{"compound": "Fe", "space_group": "No. 225", "method": "DFT-LDA", "remark": "doubtful", "volume [Å³/atom]": 9.6, "experiment": "volume 11.58 Å³/atom (diffraction)"}
{"compound": "ordered SnS1.5Se0.5", "space_group": "No. 156", "method": "rev-vdW-DF2", "volume [Å³/atom]": 23.9}
{"compound": "VNbO4", "space_group": "No. 65", "method": "DFT (PBE)", "volume [Å³/atom]": 11.2}
{"compound": "tetragonal PtS", "system": "under biaxial strain of +3% in the (100) plane", "method": "GFN1-xTB (tight binding)", "volume [Å³/atom]": 18.8, "experiment": "unstrained PtS (P42/mmc): volume 18.36 Å³/atom (diffraction)"}
{"compound": "Pb2GeSi5", "space_group": "Cm", "system": "-3% uniaxial strain along [010]", "method": "PET-OMAD-S (machine-learned potential)", "volume [Å³/atom]": 24.2}
{"compound": "ordered W0.75Mo0.25O3", "space_group": "No. 107", "method": "SevenNet-l3i5 (machine-learned potential)", "volume [Å³/atom]": 14.5}
{"compound": "V3PdCu3Mg", "space_group": "No. 99", "method": "DFT (PBEsol)", "volume [Å³/atom]": 13.2}
{"compound": "WC-type MoN", "method": "optB88-vdW", "volume [Å³/atom]": 10.3, "experiment": "MoN (P63mc): volume 10.01 Å³/atom (diffraction)"}
{"compound": "NaH", "space_group": "Fm-3m", "system": "+2.4% uniaxial strain along [001]", "method": "PBE+D3(BJ)", "volume [Å³/atom]": 13.4, "experiment": "unstrained NaH (Fm-3m): volume 14.53 Å³/atom (diffraction)"}
{"compound": "ordered Hf0.5Zr0.5N", "space_group": "No. 187", "method": "DFT (PBE)", "volume [Å³/atom]": 11.9}
{"compound": "ordered In0.5Ga0.5FeO3", "space_group": "No. 164", "system": "under biaxial strain of -1.5% in the (10-10) plane", "method": "MACE-MPA-0 (machine-learned potential)", "volume [Å³/atom]": 11.6}
{"compound": "SrPbHfTiO6", "space_group": "No. 82", "system": "under biaxial strain of -1% in the (100) plane", "method": "DFT (PBE)", "volume [Å³/atom]": 13.1}
{"compound": "BaY2Zr", "space_group": "P-6m2", "method": "DFT (PBE)", "volume [Å³/atom]": 34.2}
{"compound": "Sn3Si5", "space_group": "Cmm2", "method": "GFN1-xTB (tight binding)", "volume [Å³/atom]": 24.6}
{"compound": "ordered Ge0.625Si0.375", "space_group": "No. 156", "method": "TPSS", "volume [Å³/atom]": 22.3}
{"compound": "KLuS2", "space_group": "R-3m", "system": "-1.5% biaxial strain in the (10-10) plane", "method": "PET-OMat-S+D3(BJ) (machine-learned potential)", "volume [Å³/atom]": 23.5, "experiment": "unstrained KLuS2 (R-3m): volume 24.61 Å³/atom (301 K, diffraction)"}
{"compound": "CaCH2O3Cl", "space_group": "C2/m", "method": "DFT (r2SCAN)", "volume [Å³/atom]": 11.7, "experiment": "volume 11.88 Å³/atom (diffraction)"}
{"compound": "ordered Ge0.75Si0.25", "space_group": "No. 115", "system": "under biaxial strain of -1% in the (100) plane", "method": "DFT-LDA", "volume [Å³/atom]": 20.9}
{"compound": "NbMo", "space_group": "No. 65", "system": "under biaxial strain of -3% in the (001) plane", "method": "MACE-MPA-0 (machine-learned potential)", "volume [Å³/atom]": 16.3}
{"compound": "TiWO5", "space_group": "No. 107", "system": "under 3 GPa", "method": "PET-MAD-S 1.6+D3(BJ) (machine-learned potential)", "volume [Å³/atom]": 16.7}
{"compound": "Ge2In2STe4", "space_group": "Cm", "system": "at 8 GPa", "method": "MACE-MPA-0 (machine-learned potential)", "volume [Å³/atom]": 24.7}
{"compound": "CsRbMnF4", "space_group": "Pna21", "method": "PBE+U", "volume [Å³/atom]": 20.9}
{"compound": "zinc-blende InBi", "system": "under biaxial strain of -0.8% in the (110) plane", "method": "DFT (PBE)", "volume [Å³/atom]": 39.9, "experiment": "unstrained InBi (P4/nmm): volume 29.88 Å³/atom (diffraction)"}
{"compound": "CoNi4Si10", "space_group": "R-3m", "system": "at 9 GPa", "method": "DFT (PBE)", "volume [Å³/atom]": 12.7}